DFT results

* RhPtGe2 (space group P21/m): r²SCAN shear modulus of elasticity 81 GPa, modulus of elasticity in tension 211 GPa
* ScTa3O9 (space group Pmc21): HSE theoretical bandgap 5.01 eV
* Sc2Ti2Cu2C3(0001) surface (space group P-3m1): the study of adsorption in HSE06 (starting from r²SCAN's structures) H adsorption energy (HSE06) -0.11 eV
* YPt3Cu6Au3 (space group Imm2): LDA volumetric mass density 14.82 g cm⁻³, electronic density of states at the Fermi level N(EF) 0.34 per eV per atom
* Ru2TiGe (space group Fm-3m): HSE V/N 13.6 A^3/atom
* TlCu18In9Ga8O36 (space group P-3m1): r²SCAN shear modulus of elasticity 45 GPa, modulus of elasticity in tension 122 GPa
* Ba3HgFe4(SO4)8 (space group P-3): r²SCAN+U (remark: the magnetic order is undecided) net magnetic moment μ 0.12 μB per atom
* BaPtZn(001) surface (space group P4/nmm): r²SCAN γ_surf 0.26 J/m^2
* Mo3O8 (space group P21/m): r²SCAN+U incompressibility 106 GPa
* MnIr3PtGa3 (space group I41/amd): r²SCAN incompressibility 227 GPa
* HfSnO4(011) surface (space group Amm2): r²SCAN γ_surf 1.50 J/m^2
* Sr2CaO3 (space group P-3m1): HSE theoretical bandgap 4.86 eV
* CdAl2SiAs4(102) surface (space group I-4): r²SCAN+rVV10 γ_surf 0.84 J/m^2
* La6WO12(21-31) surface (space group R-3): r²SCAN valence band maximum below the vacuum level 5.49 eV
* GaZr4P2Se4 (space group P2/m): r²SCAN net magnetic moment μ 0.00 μB per atom
* LaCeN2 (space group R-3m): r²SCAN shear modulus of elasticity 73 GPa, modulus of elasticity in tension 183 GPa
* CsLiWO4 (space group Cc): HSE theoretical minimum direct energy gap 6.27 eV, theoretical E_gap with SO coupling 6.27 eV
* SmNiAsO (space group P4/nmm): r²SCAN volumetric mass density 7.70 g cm⁻³, E_compound − E_competing phases -28 meV per atom, electronic density of states at the Fermi level N(EF) 0.35 per eV per atom
* ThGe (space group P63/mmc): r²SCAN volumetric mass density 8.72 g cm⁻³, E_compound − E_competing phases 170 meV per atom, atomization energy per atom 5.65 eV atom⁻¹, electronic density of states at the Fermi level N(EF) 0.29 per eV per atom [lab value: ThGe (NaCl type, Fm-3m): density = 9.17 g/cm³ (X-ray)]
* NaMg2Al2SbTe4 (space group C2): r²SCAN+rVV10 incompressibility 38 GPa
* KNbTeO6 (space group P41): r²SCAN volumetric mass density 4.32 g cm⁻³, E_compound − E_competing phases -62 meV per atom, atomization energy per atom 4.99 eV atom⁻¹
* CsSn2Nb3O10 (space group Pmc21): r²SCAN V/N 15.3 A^3/atom
* TiSiAs (space group P4/nmm): GGA-PBEsol V/N 15.3 A^3/atom
* Pt2Zn (space group Pmma), (001) surface: GGA-PBEsol work function Φ 5.32 eV
* AgBi12In19O48 (space group P-1): r²SCANh theoretical minimum direct energy gap 2.01 eV, volumetric mass density 7.87 g cm⁻³
* Mg16Zr7SbO32 (space group P2/m): HSE theoretical E_gap with SO coupling 2.31 eV
* KF (space group P63/mmc): r²SCAN+rVV10 V/N 18.4 A^3/atom [lab value: KF (Fm-3m): volume = 19.11 Å³/atom (diffraction)]
* Hf5PbSnB8 (space group P-6m2): r²SCAN ΔEf -0.88 eV atom⁻¹
* KCa2Ta3O10(001) surface (space group P21/m): r²SCAN valence band maximum below the vacuum level 5.59 eV
* CdS2O6F2 (space group P-3): HSE theoretical bandgap 6.55 eV
* CsHf2PTe2(01-12) surface (space group P-3m1): r²SCAN+rVV10 work function Φ 2.82 eV
* Ca2NbO4 (space group Pbca): r²SCAN largest local moment 0.40 Bohr magnetons, volume magnetization μ0M 0.00 T, magnetic energy difference ΔE = E_other − EFM (lowest-energy other order) -13 meV per magnetic atom